Crystal	Symmetry	System	Theory	Remark	Result	measured
silicon dioxide	#5	[100] axis strained uniaxially by +1.5%	DFT (r2SCAN)	-	unit-cell parameter a 7.716 Å; lattice parameter b 11.88 Å; length of lattice vector c 4.910 Å; mass density 1.946 g/cm3; mean nearest-neighbor separation 1.614 Å; minimum first-shell distance around O 1.604 Å	unstrained SiO2 (phase not stated): density = 2.65 g/cm³ (crystalline)
CaHfNa2Te4	#10	P = 2 GPa	hybrid DFT (HSE06)	-	unit-cell parameter a 7.487 Å; lattice parameter b 4.237 Å; length of lattice vector c 7.663 Å; mass density 5.564 g/cm3; mean nearest-neighbor separation 2.980 Å; minimum first-shell distance around Hf 2.873 Å	-
HfMoNb2	#123	-	DFT (r2SCAN)	-	unit-cell parameter a 3.247 Å; length of lattice vector c 6.953 Å; mass density 10.43 g/cm3; mean nearest-neighbor separation 2.826 Å; minimum first-shell distance around Nb 2.769 Å; longest Nb bond length in the first coordination shell 3.247 Å	-
Ge4SiSn3	#8	[001] axis strained uniaxially by -3%	DFT (r2SCAN)	-	unit-cell parameter a 14.21 Å; lattice parameter b 4.268 Å; length of lattice vector c 7.126 Å; mass density 5.268 g/cm3; mean nearest-neighbor separation 2.517 Å; minimum first-shell distance around Ge 2.468 Å	-
N5Nb4	#87	-0.8% biaxial strain parallel to (001)	DFT (r2SCAN)	-	unit-cell parameter a 6.828 Å; length of lattice vector c 4.293 Å; mass density 7.329 g/cm3; mean nearest-neighbor separation 2.107 Å; minimum first-shell distance around Nb 2.070 Å; longest Nb bond length in the first coordination shell 2.205 Å	unstrained N5Nb4 (I4/m): a = 6.853, c = 4.27 Å (powder)
H5IrSr2	#107	[001] axis strained uniaxially by +3.6%	hybrid DFT (HSE06)	-	unit-cell parameter a 5.293 Å; length of lattice vector c 8.120 Å; mass density 5.439 g/cm3; mean nearest-neighbor separation 1.934 Å; minimum first-shell distance around Ir 1.680 Å; longest Ir bond length in the first coordination shell 1.756 Å	unstrained H5IrSr2 (fluorite-type metal lattice, Fm-3m): density = 5.46 g/cm³
GeNbRh	#216	-	DFT (r2SCAN)	-	unit-cell parameter a 5.941 Å; mass density 8.504 g/cm3; mean nearest-neighbor separation 2.572 Å; minimum first-shell distance around Ge 2.572 Å; longest Ge bond length in the first coordination shell 2.572 Å	-
FeTi4	#87	P = 3 GPa	DFT (r2SCAN)	-	unit-cell parameter a 7.095 Å; length of lattice vector c 2.981 Å; mass density 5.475 g/cm3; mean nearest-neighbor separation 2.537 Å; minimum first-shell distance around Ti 2.537 Å; longest Ti bond length in the first coordination shell 2.981 Å	-
F6HgMgNa2	#146	[1-100] axis strained uniaxially by -1%	DFT (r2SCAN)	-	unit-cell parameter a 5.581 Å; length of lattice vector c 14.59 Å; mass density 4.838 g/cm3; mean nearest-neighbor separation 2.069 Å; minimum first-shell distance around Na 2.212 Å; longest Na bond length in the first coordination shell 2.380 Å	-
MgAuZn2	I4/mmm	-	DFT (r2SCAN)	-	unit-cell parameter a 4.021 Å; length of lattice vector c 7.751 Å; mass density 9.329 g/cm3; mean nearest-neighbor separation 2.792 Å	-
AsLaNi	#109	-	DFT (r2SCAN)	-	unit-cell parameter a 4.145 Å; length of lattice vector c 14.35 Å; mass density 7.344 g/cm3; mean nearest-neighbor separation 2.629 Å	-
AlBP2	#115	+0.5% biaxial strain parallel to (001)	DFT (r2SCAN)	-	unit-cell parameter a 3.504 Å; length of lattice vector c 5.195 Å; mass density 2.596 g/cm3; mean nearest-neighbor separation 2.125 Å; minimum first-shell distance around B 2.063 Å; longest B bond length in the first coordination shell 2.063 Å	-
CeGeMn	#129	-	DFT (PBEsol)	-	unit-cell parameter a 4.170 Å; length of lattice vector c 6.418 Å; mass density 7.965 g/cm3; mean nearest-neighbor separation 2.563 Å; mean Ge–neighbor distance (4 nearest neighbors) 2.432 Å	-
CoF6Sn	#148	-	DFT (PBEsol)	doubtful	unit-cell parameter a 5.231 Å	a = 5.21 Å (powder, uncertain last digit)
O16Sc7Sr4Y	#6	P = 2 GPa	DFT (r2SCAN)	-	unit-cell parameter a 9.716 Å; lattice parameter b 3.203 Å; length of lattice vector c 11.32 Å; mass density 4.761 g/cm3; mean nearest-neighbor separation 2.165 Å; minimum first-shell distance around Sc 2.062 Å	-
T-yttrium orthoniobate	-	-	hybrid DFT (HSE06)	-	unit-cell parameter a 5.185 Å; length of lattice vector c 10.97 Å; mass density 5.536 g/cm3; mean nearest-neighbor separation 1.940 Å; mean Nb–neighbor distance (4 nearest neighbors) 1.861 Å	a = 5.186, c = 11.075 Å (scheelite type), density = 5.7 g/cm³ (fergusonite, tetragonal, natural mineral)
AsIn4P2Sb	#160	-	DFT (r2SCAN)	-	unit-cell parameter a 4.323 Å; length of lattice vector c 42.53 Å; mass density 5.196 g/cm3; mean nearest-neighbor separation 2.607 Å	-
CsClF6	R-3	-	DFT (PBEsol)	doubtful	unit-cell parameter a 7.894 Å	-
AlMn3V2	#65	[100] axis strained uniaxially by +1.6%	DFT (r2SCAN)	doubtful	unit-cell parameter a 4.312 Å; lattice parameter b 12.74 Å; length of lattice vector c 3.022 Å; mass density 5.874 g/cm3; mean nearest-neighbor separation 2.592 Å; minimum first-shell distance around Mn 2.566 Å	-
La3RuZn2	#123	-0.8% biaxial strain parallel to (001)	DFT (r2SCAN)	-	unit-cell parameter a 3.605 Å; length of lattice vector c 11.56 Å; mass density 7.167 g/cm3; mean nearest-neighbor separation 3.137 Å; minimum first-shell distance around Ru 3.084 Å; longest Ru bond length in the first coordination shell 3.084 Å	-
CaCs2F6Na	#225	P = 6 GPa	DFT (r2SCAN)	-	unit-cell parameter a 8.655 Å; mass density 4.537 g/cm3; mean nearest-neighbor separation 2.335 Å; mean bond length between the Cs site and its 12 nearest neighbours 3.060 Å	-
BeGeN2	I-42d	+0.8% biaxial strain in the (001) plane	DFT (r2SCAN)	-	unit-cell parameter a 4.216 Å; length of lattice vector c 8.386 Å; mass density 4.887 g/cm3; mean nearest-neighbor separation 1.802 Å; minimum first-shell distance around N 1.781 Å; longest N bond length in the first coordination shell 1.865 Å	-
Cl6CsSrTl	#149	-	DFT (r2SCAN)	-	unit-cell parameter a 7.238 Å; length of lattice vector c 7.562 Å; mass density 3.086 g/cm3; mean nearest-neighbor separation 2.748 Å	-
Cu2GeHgS2Te2	#5	-2% biaxial strain parallel to (010)	DFT (r2SCAN)	-	unit-cell parameter a 12.27 Å; lattice parameter b 5.982 Å; length of lattice vector c 5.729 Å; mass density 6.328 g/cm3; mean nearest-neighbor separation 2.395 Å; minimum first-shell distance around Te 2.585 Å	-